{"compound": "(0001)-oriented ilmenite-type ZnSnO3 surface", "system": "19.1 Å thick film", "method": "PBE+D3(BJ)", "theoretical direct gap Eg,dir [eV]": 1.561, "lab value": "bulk ZnSnO3 (R-3): optical gap = 3.7 eV (at an unstated temperature, by optical absorption)"}
{"compound": "(11-20)-oriented ordered Ta0.5Nb0.5C surface", "space_group": "P-6m2", "system": "7.4 Å thick film", "method": "GGA-PBEsol", "surface energy [J m⁻²]": 2.53}
{"compound": "LaAuAl3", "space_group": "I4mm", "system": "neutral Au monovacancy, 25-atom supercell, elemental reference states", "method": "GGA-PBEsol", "formation energy E_f [eV]": 2.52}
{"compound": "Na4BaS2I2", "space_group": "P4/mmm", "method": "GGA-PBEsol", "one-third of the trace of the high-frequency dielectric tensor": 3.552, "polarization-averaged long-wavelength refractive index": 1.885}
{"compound": "roquesite (CuInS2)", "system": "(1 1 0) slab, 3.9 Å thick film", "method": "GGA-PBEsol", "electron affinity (EA) [eV]": 4.14, "lab value": "CuInS2 (chalcopyrite, I-42d): electron affinity = 4.04 eV"}
{"compound": "ordered AlP0.75As0.25", "space_group": "Cm", "system": "neutral As monovacancy, 32-atom supercell, elemental reference states", "method": "PET-OMat-S+D3(BJ) (machine-learned potential)", "formation energy E_f [eV]": 3.58}
{"compound": "(10-10)-oriented CoNi surface", "space_group": "R-3m", "system": "4.2 Å thick film", "method": "GGA-PBEsol", "magnetic moment [μB/atom]": 1.25}
{"compound": "(1 0 1)-oriented MnSn2 surface", "space_group": "I4/mcm", "system": "8.2 Å thick film", "method": "GGA-PBEsol", "theoretical Eg [eV]": 0.00}
{"compound": "FeW3", "space_group": "Fm-3m", "system": "(110) surface, 6.5 Å film", "method": "GGA-PBEsol", "DOS within ~0.2 eV of EF [states/eV per atom]": 0.990, "electron spin polarization in an energy window around EF [%]": 2.23, "largest atomic spin magnetic moment [μ_B]": 1.994}
{"compound": "CdHgSSe", "space_group": "R3m", "system": "(11-20) surface, 8.5 Å film", "method": "GGA-PBEsol", "surface energy [J m⁻²]": 0.27}
{"compound": "Pt3Pd3GeSi2", "space_group": "P31m", "system": "neutral antisite Si on the Pd sublattice, 27-atom supercell", "method": "r²SCAN", "DOS within ~0.4 eV of EF [states/eV per atom]": 0.282}
{"compound": "Li6SbBi", "space_group": "R-3m", "system": "neutral Bi-on-Sb antisite, under -0.5% of biaxial strain in the (0001) plane ({111} on the underlying cubic axes), 32-atom cell, from the pure elements", "method": "PBE+D3", "remark": "doubtful: it includes the strain energy of another functional's geometry", "formation energy E_f [eV]": 0.41}